First-principles data

Task: estimate the OFR2 result for In2 Mg1 Se2 Te2 [#5] (ε_biax = -2.4% in the (001) plane).
Answer: m_e* 0.17 m₀

Task: estimate the optPBE-vdW result for Fe2 Ge2 U1 [#139].
Answer: net magnetic moment μ 0.21 Bohr magnetons per atom

Q: What does MACE-MPA-0 (machine-learned potential) give for Ru4 Ti5 W1 [#123] (remark: without LO-TO splitting)?
A: The highest optical phonon frequency at Γ is 338 cm-1.

Task: estimate the vdW-DF2 result for Mo1 Nb2 Te6 [#12].
Answer: mean atomic volume 30.9 Å³ per atom

Q: What does PBEsol give for F5 Sn1 V1 [#71] (spins antiparallel between neighbouring (001) planes)?
A: The density of states N(E) averaged over approximately E_F ± 0.4 eV is 0.456 states/eV per atom, the maximum spin magnetic moment on a single atom is 1.599 μ_B and the total energy referenced to the ferromagnetically initialised calculation is 4.07 meV per V atom.

Task: estimate the r²SCAN result for Br1 F2 I3 Rb2 [#107].
Answer: mean atomic volume 34.5 Å³ per atom

Task: estimate the r²SCAN result for TaPt6Sn [P4/mmm] (-1.5% biaxial strain in the (001) plane).
Answer: strain perpendicular to the (001) plane 1.726 %

Task: estimate the PBEsol result for Hf2FePdP2 [P-4m2].
Answer: mean atomic volume 16.1 Å³ per atom

Q: What does HSE06 give for BaF2 (barium fluoride) [#129] (-1.5% [110] uniaxial strain)?
A: The mean atomic volume is 18.3 Å³ per atom.
Experimentally, unstrained BaF2 (Fm-3m) has a volume of 19.86 Å³/atom (diffraction).

Task: estimate the rVV10 result for C8H10N2O6 [#1] (at 4.5 GPa) (remark: doubtful).
Answer: m_e* 3.62 m₀

Q: What does SevenNet-0 (machine-learned potential) give for Al3 Cu1 Ni3 [#160]?
A: The elastic stiffness constant C44 is 51.38 GPa, the Poisson's ratio from the Hill-averaged bulk and shear moduli is 0.357, the longitudinal sound speed in the polycrystalline material is 5.978 km s⁻¹, the S-wave velocity of the polycrystalline material is 2.822 km s⁻¹ and the Debye characteristic temperature from elastic data is 401.9 K.

Task: estimate the HSE06 result for F6 Hg1 Mg1 Na2 [#146] (R3 ordering, 46% unlike pairs).
Answer: total energy with respect to the R3 configuration with 100% unlike-atom pairs 12.39 meV per atom

Task: estimate the r²SCAN result for Ba3 O7 Ti2 [#44].
Answer: ΔH_f -3.38 eV/atom

Task: estimate the r²SCAN result for Fe1 Ru1 Zn6 [#63] (+2.25% [010]/[001] shear strain).
Answer: calculated energy band gap 0.00 eV

Q: What does r²SCAN give for Pb3CdSeTe3 [Cm] (+2% biaxial strain in the (001) plane)?
A: The hole eff. mass (directional harmonic avg.) is 0.312 m₀, the strain energy is 5.951 meV per atom and the half-trace of the in-plane stress tensor (compression negative) is 1.431 GPa.

Task: estimate the PBEsol result for C2 Ta1 V2 [#15] (fixed Zr2TaC2 cell).
Answer: net magnetic moment μ 0.11 Bohr magnetons per atom

Task: estimate the WC result for MnPd [P4/mmm] (at 6 GPa) (remark: not the ground state).
Answer: net magnetic moment μ 2.17 Bohr magnetons per atom

Task: estimate the r²SCAN result for Co3 V2 Zr1 [#123].
Answer: calculated energy band gap 0.00 eV

Task: estimate the PBEsol result for inverse Heusler Fe2CoGe (+2% uniaxial deformation along [001], cell otherwise fixed).
Answer: net magnetic moment μ 1.28 Bohr magnetons per atom
When unstrained Fe2CoGe (F-43m) is measured, the saturation moment per atom is 1.35 μB (polycrystal, 5 K, SQUID magnetometry at 5 T).

Q: What does SevenNet-l3i5 (machine-learned potential) give for Hg2 Mn2 S1 Te3 [#160] (remark: not the ground state; without LO-TO splitting)?
A: The highest optical phonon frequency at Γ is 293 cm-1.

Q: What does MACE-MPA-0 (machine-learned potential) give for Cr1 N5 Zr4 [#166] (remark: without LO-TO splitting)?
A: The highest optical phonon frequency at Γ is 473 cm-1.

Task: estimate the LDA result for ZrS (zirconium monosulfide) [#194].
Answer: ΔH_f -1.88 eV/atom

Task: estimate the r²SCAN result for scheelite-type yttrium orthovanadate (at 3 GPa).
Answer: mean atomic volume 11.6 Å³ per atom
Measurements on YVO4 (I41/amd) at ambient pressure find a volume of 13.28 Å³/atom (diffraction).

Task: estimate the r²SCAN-L result for delafossite ScCuO2 [R-3m] (+3% biaxial strain in the (0001) plane).
Answer: calculated minimum direct band gap 2.379 eV
When unstrained ScCuO2 (3-layer polytype, R-3m) is measured, the optical gap is 3.88 eV (powder, UV-vis absorption spectra).